KPr(SeO4)2 (P21/c): theory against experiment

Volume. Calculations give 15.01 Å³/atom with DFT (r2SCAN). Measurements give 15.09 Å³/atom (diffraction).